Computed values

Crystal & Space group & Theory & Remark & Result & measured \\
\hline
TiMnRhAl intermetallic & I$\bar{4}$m2, no. 119 & r²SCAN & - & linear pressure coefficient of E$_{g}$ -2.8 meV/GPa; theoretical volume deformation potential of the band gap a$_{V}$ 0.40 eV; theoretical a$_{V}$ (lowest direct gap) 0.66 eV; fractional change in magnetic moment per fractional change in volume 0.99; K 146 GPa & - \\
PdAlCr$_{4}$S$_{8}$ (palladium aluminum chromium sulfide) & I$\bar{4}$m2, no. 119 & r²SCAN & - & linear pressure coefficient of E$_{g}$ -0.9 meV/GPa; theoretical volume deformation potential of the band gap a$_{V}$ 0.08 eV; theoretical a$_{V}$ (lowest direct gap) 0.08 eV; fractional change in magnetic moment per fractional change in volume 0.55; K 95.9 GPa & - \\
cuprite-type Ag$_{2}$O & - & r²SCAN & - & linear pressure coefficient of E$_{g}$ 17.3 meV/GPa; theoretical volume deformation potential of the band gap a$_{V}$ -1.43 eV; theoretical a$_{V}$ (lowest direct gap) -1.43 eV; K 82.8 GPa & - \\
Nd$_{2}$(XeF$_{2}$)$_{5}$(AsF$_{6}$)$_{6}$ & C2/m, no. 12 & r2SCAN+rVV10 & 4f levels left out & linear pressure coefficient of E$_{g}$ -105 meV/GPa; theoretical volume deformation potential of the band gap a$_{V}$ 1.79 eV; theoretical a$_{V}$ (lowest direct gap) 1.77 eV; K 17.1 GPa & - \\
Na$_{3}$LiMo$_{2}$O$_{8}$·6H$_{2}$O & R3c, no. 161 & r²SCAN & - & linear pressure coefficient of E$_{g}$ -4.4 meV/GPa; theoretical volume deformation potential of the band gap a$_{V}$ 0.14 eV; theoretical a$_{V}$ (lowest direct gap) 0.23 eV; K 31.3 GPa & - \\
CdI2-type MnI$_{2}$ & - & r2SCAN+U+rVV10 & - & linear pressure coefficient of E$_{g}$ -102 meV/GPa; theoretical volume deformation potential of the band gap a$_{V}$ 1.79 eV; theoretical a$_{V}$ (lowest direct gap) 1.33 eV; fractional change in magnetic moment per fractional change in volume 0.02; K 17.5 GPa & - \\
Al$_{3}$O$_{4}$F & Cc, no. 9 & r²SCAN & - & linear pressure coefficient of E$_{g}$ 51.6 meV/GPa; theoretical volume deformation potential of the band gap a$_{V}$ -10.5 eV; theoretical a$_{V}$ (lowest direct gap) -10.5 eV; K 203 GPa & - \\
Ba$_{2}$ZnTeO$_{6}$ & R$\bar{3}$m, no. 166 & r²SCAN & - & linear pressure coefficient of E$_{g}$ 60.6 meV/GPa; theoretical volume deformation potential of the band gap a$_{V}$ -7.06 eV; theoretical a$_{V}$ (lowest direct gap) -6.91 eV; K 117 GPa & bulk modulus 108 GPa (12-layer polytype, powder, synchrotron X-ray diffraction in a diamond anvil cell with neon) \\
SrCu$_{2}$O$_{3}$ (strontium copper oxide) & Cmmm, no. 65 & r²SCAN & - & linear pressure coefficient of E$_{g}$ 1.8 meV/GPa; theoretical volume deformation potential of the band gap a$_{V}$ -0.16 eV; theoretical a$_{V}$ (lowest direct gap) -0.40 eV; fractional change in magnetic moment per fractional change in volume 0.08; K 89.6 GPa & - \\
LiTiSi$_{2}$O$_{6}$ & C2/c, no. 15 & r2SCAN+U & - & linear pressure coefficient of E$_{g}$ -20.4 meV/GPa; theoretical volume deformation potential of the band gap a$_{V}$ 2.45 eV; theoretical a$_{V}$ (lowest direct gap) 2.58 eV; fractional change in magnetic moment per fractional change in volume 0.09; K 120 GPa & - \\
γ′-GaSe & - & r2SCAN+rVV10 & - & linear pressure coefficient of E$_{g}$ -25.1 meV/GPa; theoretical volume deformation potential of the band gap a$_{V}$ 0.69 eV; theoretical a$_{V}$ (lowest direct gap) 0.69 eV; K 27.3 GPa & GaSe (P-6m2): bulk modulus 35.5 GPa (synchrotron X-ray diffraction in a diamond anvil cell); GaSe (phase not stated): pressure slope of the gap -65 meV/GPa (indirect, optical absorption threshold) \\
spinel CoCr$_{2}$O$_{4}$ & - & r2SCAN+U & - & linear pressure coefficient of E$_{g}$ -0.5 meV/GPa; theoretical volume deformation potential of the band gap a$_{V}$ 0.10 eV; theoretical a$_{V}$ (lowest direct gap) -0.57 eV; fractional change in magnetic moment per fractional change in volume 0.25; K 199 GPa & bulk modulus 209 GPa (powder, synchrotron XRD in diamond anvil cell) \\
ordered Ag$_{2}$Se$_{0.5}$S$_{0.5}$ & I4$_{1}$md, no. 109 & r2SCAN+rVV10 & - & linear pressure coefficient of E$_{g}$ -170 meV/GPa; theoretical volume deformation potential of the band gap a$_{V}$ 4.16 eV; theoretical a$_{V}$ (lowest direct gap) 4.16 eV; K 24.4 GPa & - \\
brownmillerite Sr$_{2}$MnGaO$_{5}$ & - & r2SCAN+U & - & linear pressure coefficient of E$_{g}$ 20.5 meV/GPa; theoretical volume deformation potential of the band gap a$_{V}$ -2.59 eV; theoretical a$_{V}$ (lowest direct gap) -6.30 eV; fractional change in magnetic moment per fractional change in volume 0.25; K 126 GPa & - \\
C16H14FeN6S4 & P-1 & r2SCAN+rVV10 & - & linear pressure coefficient of E$_{g}$ 58.4 meV/GPa; theoretical volume deformation potential of the band gap a$_{V}$ -0.99 eV; theoretical a$_{V}$ (lowest direct gap) -0.95 eV; fractional change in magnetic moment per fractional change in volume -0.05; K 17.0 GPa & - \\
SrCaYBiO6 & P-1 & r²SCAN & - & linear pressure coefficient of E$_{g}$ 40.9 meV/GPa; theoretical volume deformation potential of the band gap a$_{V}$ -5.38 eV; theoretical a$_{V}$ (lowest direct gap) -5.75 eV; K 131 GPa & - \\
BiCr(PO$_{4}$)$_{2}$ & P$\bar{3}$m1, no. 164 & r2SCAN+U & - & linear pressure coefficient of E$_{g}$ 27.5 meV/GPa; theoretical volume deformation potential of the band gap a$_{V}$ -3.65 eV; theoretical a$_{V}$ (lowest direct gap) -3.57 eV; fractional change in magnetic moment per fractional change in volume 0.15; K 133 GPa & - \\
BaP2O6 & P212121 & r²SCAN & - & linear pressure coefficient of E$_{g}$ 70.3 meV/GPa; theoretical volume deformation potential of the band gap a$_{V}$ -3.29 eV; theoretical a$_{V}$ (lowest direct gap) -3.29 eV; K 46.8 GPa & - \\
ordered Mg$_{0.5}$Zn$_{0.5}$S & Pmc2$_{1}$, no. 26 & r²SCAN & - & linear pressure coefficient of E$_{g}$ 62.1 meV/GPa; theoretical volume deformation potential of the band gap a$_{V}$ -4.23 eV; theoretical a$_{V}$ (lowest direct gap) -4.23 eV; K 68.1 GPa & - \\
Hf$_{3}$Pd$_{4}$Bi$_{4}$ intermetallic & I$\bar{4}$2m, no. 121 & r²SCAN & - & linear pressure coefficient of E$_{g}$ 21.1 meV/GPa; theoretical volume deformation potential of the band gap a$_{V}$ -2.17 eV; theoretical a$_{V}$ (lowest direct gap) -2.90 eV; K 103 GPa & - \\
YBi$_{2}$ScO$_{6}$ (yttrium bismuth scandium oxide) & R3, no. 146 & r²SCAN & - & linear pressure coefficient of E$_{g}$ -22.2 meV/GPa; theoretical volume deformation potential of the band gap a$_{V}$ 1.38 eV; theoretical a$_{V}$ (lowest direct gap) 1.83 eV; K 62.1 GPa & - \\
Cs$_{2}$Mn$_{3}$S$_{4}$ (cesium manganese sulfide) & Ibam, no. 72 & r2SCAN+rVV10 & - & linear pressure coefficient of E$_{g}$ -57.7 meV/GPa; theoretical volume deformation potential of the band gap a$_{V}$ 1.86 eV; theoretical a$_{V}$ (lowest direct gap) 1.93 eV; fractional change in magnetic moment per fractional change in volume 0.21; K 32.2 GPa & - \\
(C6H6O2)(C10H2N4) & P-1 & r2SCAN+rVV10 & - & linear pressure coefficient of E$_{g}$ 26.1 meV/GPa; theoretical volume deformation potential of the band gap a$_{V}$ -0.34 eV; theoretical a$_{V}$ (lowest direct gap) -0.56 eV; K 12.9 GPa & - \\
CsK$_{3}$ZnSb$_{2}$ (cesium potassium zinc antimonide) & P6$_{3}$/mmc, no. 194 & r2SCAN+rVV10 & - & linear pressure coefficient of E$_{g}$ 103 meV/GPa; theoretical volume deformation potential of the band gap a$_{V}$ -1.53 eV; theoretical a$_{V}$ (lowest direct gap) -2.49 eV; K 14.9 GPa & - \\
K$_{2}$TcBr$_{2}$Cl$_{4}$ & C2/m, no. 12 & r2SCAN+rVV10 & - & linear pressure coefficient of E$_{g}$ -97.4 meV/GPa; theoretical volume deformation potential of the band gap a$_{V}$ 1.79 eV; theoretical a$_{V}$ (lowest direct gap) 1.44 eV; fractional change in magnetic moment per fractional change in volume 0.10; K 18.4 GPa & - \\
SbOCl & P21/c & r²SCAN & - & linear pressure coefficient of E$_{g}$ -39.3 meV/GPa; theoretical volume deformation potential of the band gap a$_{V}$ 0.62 eV; theoretical a$_{V}$ (lowest direct gap) 0.41 eV; K 15.9 GPa & - \\
perovskite FeTiO$_{3}$ & - & r2SCAN+U & - & linear pressure coefficient of E$_{g}$ -4.5 meV/GPa; theoretical volume deformation potential of the band gap a$_{V}$ 0.98 eV; theoretical a$_{V}$ (lowest direct gap) 0.84 eV; fractional change in magnetic moment per fractional change in volume 0.08; K 216 GPa & FeTiO3 (ilmenite, R-3): bulk modulus 170 GPa (refined with K' = 8) \\
C2H2N10Rb2 & P21/c & r2SCAN+rVV10 & - & linear pressure coefficient of E$_{g}$ -47.2 meV/GPa; theoretical volume deformation potential of the band gap a$_{V}$ 1.03 eV; theoretical a$_{V}$ (lowest direct gap) 0.79 eV; K 21.8 GPa & - \\
Zn$_{3}$GaAlSe$_{6}$ (zinc gallium aluminum selenide) & R3, no. 146 & r²SCAN & - & linear pressure coefficient of E$_{g}$ 71.9 meV/GPa; theoretical volume deformation potential of the band gap a$_{V}$ -3.30 eV; theoretical a$_{V}$ (lowest direct gap) -3.37 eV; K 45.9 GPa & - \\
Mn$_{3}$OF$_{5}$ & C2/m, no. 12 & r2SCAN+U & - & linear pressure coefficient of E$_{g}$ -39.0 meV/GPa; theoretical volume deformation potential of the band gap a$_{V}$ 3.82 eV; theoretical a$_{V}$ (lowest direct gap) 3.56 eV; fractional change in magnetic moment per fractional change in volume 0.08; K 98.0 GPa & - \\
azurite Cu$_{3}$(CO$_{3}$)$_{2}$(OH)$_{2}$ & - & r²SCAN & - & linear pressure coefficient of E$_{g}$ 11.7 meV/GPa; theoretical volume deformation potential of the band gap a$_{V}$ -0.51 eV; fractional change in magnetic moment per fractional change in volume 0.02; K 43.4 GPa & - \\
ZnAs$_{2}$ (zinc arsenide) & I4$_{1}$22, no. 98 & r²SCAN & - & linear pressure coefficient of E$_{g}$ 28.5 meV/GPa; theoretical volume deformation potential of the band gap a$_{V}$ -1.53 eV; theoretical a$_{V}$ (lowest direct gap) -3.42 eV; K 53.6 GPa & ZnAs2 (P21/c): bulk modulus 56 GPa \\